DFT results

## CuAsS2 (Pnma, no. 62)
PET-MAD-S 1.6 (machine-learned potential) results
formation energy: -0.25 eV per atom

## W2S3Se (Imm2, no. 44)
LDA results
remark: doubtful: it includes the strain energy of another functional's geometry
formation energy: -0.68 eV per atom

## YZrPt4Al2 (P-6m2)
LDA results
remark: doubtful: it includes the strain energy of another functional's geometry
formation energy: -1.16 eV per atom

## Hf2SiB6 (P6/mmm)
HSE06 results
formation energy: -0.39 eV per atom

## SrYGa4 (F-43m)
SevenNet-l3i5 (machine-learned potential) results
formation energy: -0.47 eV per atom

## Sr2ZnPBi (P21/m, no. 11)
BLYP results
remark: doubtful: it includes the strain energy of another functional's geometry
formation energy: -0.92 eV per atom

## Ga3BP4 (P-4m2)
LDA results
formation energy: -0.26 eV per atom

## ScZrSi2As2 (P4mm, no. 99)
PET-MAD-S 1.6 (machine-learned potential) results
formation energy: -0.75 eV per atom

## SrInAlSe4 (P4/nbm, no. 125)
r2SCAN+D3(BJ)-ATM results
formation energy: -1.34 eV per atom

## In2TeSe (R3m)
MACE-MPA-0+D3(BJ) (machine-learned potential) results
formation energy: -0.37 eV per atom

## V2Pd3 (I4/mmm, no. 139)
r2SCAN results
formation energy: -0.23 eV per atom

## Mg2AuIn (P4/mmm, no. 123)
PET-OMAD-S (machine-learned potential) results
formation energy: -0.33 eV per atom

## NbRh2Hg (I4/mmm, no. 139)
r2SCAN results
formation energy: -0.30 eV per atom

## Sr2SeTe (P4/mmm, no. 123)
LDA results
remark: doubtful: it includes the strain energy of another functional's geometry
formation energy: -1.88 eV per atom

## SrHfO3 (C2/m, no. 12)
r2SCAN+D3(BJ)-ATM results
formation energy: -3.56 eV per atom
expt.: SrHfO3 (Pnma): formation enthalpy -1784 kJ/mol (298 K, Kubaschewski's thermochemical tables)

## kesterite MgCu2SnSe4
optB88-vdW results
formation energy: -0.50 eV per atom

## Sr3Zn3BiAs2H3 (R3, no. 146)
PBEsol results
formation energy: -0.66 eV per atom

## Ga3Al2P2Sb3 (R3m, no. 160)
LDA results
formation energy: -0.24 eV per atom

## Tl3BO3 (P63/m, no. 176)
LDA results
formation energy: -1.44 eV per atom

## VW2C2N (Amm2)
PBEsol results
formation energy: -0.52 eV per atom

## Li5GaO4 (P2/m, no. 10)
LDA results
remark: doubtful: it includes the strain energy of another functional's geometry
formation energy: -2.09 eV per atom

## Cd3HgSTe3 (R3m)
r2SCAN results
formation energy: -0.50 eV per atom

## KAlSe2 (I-42d, no. 122)
RPA@r2SCAN results
formation energy: -1.34 eV per atom

## HfAgGa2 (P4/mmm)
HSE06 results
formation energy: -0.32 eV per atom

## Cd2AsI (I-42d, no. 122)
PBEsol+D3 results
formation energy: -0.31 eV per atom

## InAl2BP4 (P3m1)
r2SCAN results
formation energy: -0.31 eV per atom

## InAsSb2Se2Te4 (Pm, no. 6)
BEEF-vdW results
formation energy: -0.14 eV per atom

## W2TaMo3 (Cmm2, no. 35)
PBEsol results
formation energy: -0.05 eV per atom

## NaAg2BiBr6 (R3, no. 146)
TM results
remark: doubtful: it includes the strain energy of another functional's geometry
formation energy: -0.87 eV per atom

## MgV2O5 (Cmcm, no. 63)
r2SCAN+rVV10 results
remark: doubtful: it includes the strain energy of another functional's geometry
formation energy: -2.75 eV per atom

## Cu2In4SbPS4 (C222, no. 21)
PET-OMat-S (machine-learned potential) results
formation energy: -0.33 eV per atom

## Zr2AlN3 (Immm)
r2SCAN-L results
formation energy: -1.52 eV per atom